{"compound": "marcasite-type ruthenium diantimonide", "space_group": "Pnnm, No. 58", "method": "PBE0", "calculated band gap Eg [eV]": 1.12, "observed": "band gap 0.3 eV (powder, 300 K, thermal activation of conductivity)"}
{"compound": "Cs3Cu2I5", "space_group": "Pnma, No. 62", "method": "HSEsol", "calculated band gap Eg [eV]": 3.76, "observed": "optical gap 4.25 eV (as the lowest-energy peak, at 10 K, by photoluminescence excitation spectroscopy, on a single crystal)"}
{"compound": "AgBiP2Se6", "space_group": "R-3, No. 148", "system": "at the r2SCAN+rVV10 geometry", "method": "LC-ωPBE", "calculated band gap Eg [eV]": 6.26, "observed": "band gap 1.44 eV (single crystal, optical transmission)"}
{"compound": "Li2SiO3 (dilithium metasilicate)", "space_group": "Cmc21, No. 36", "method": "HSEsol", "calculated band gap Eg [eV]": 7.17}
{"compound": "CuCd(SeO3)2", "space_group": "P21/c, No. 14", "system": "based on the r2SCAN crystal structure", "method": "CAM-B3LYP", "calculated band gap Eg [eV]": 7.22}
{"compound": "fluorite-type SrCl2", "space_group": "Fm-3m", "method": "optB86b-vdW", "calculated band gap Eg [eV]": 5.25, "observed": "band gap 7.5 eV (Cl K and L2)"}
{"compound": "WCl4 (tungsten(IV) chloride)", "space_group": "C2/m, No. 12", "method": "r2SCAN meta-GGA", "calculated band gap Eg [eV]": 0.46}
{"compound": "orthorhombic tin(II) selenide", "space_group": "Pnma, No. 62", "method": "vdW-DF2", "calculated band gap Eg [eV]": 0.93, "observed": "band gap 0.9 eV (orthorhombic)"}